Ti₃O in P-31c
functional: DFT (PBE)
mean atomic volume: 13.7 Å³ per atom
lab value: volume 13.72 Å³/atom (diffraction)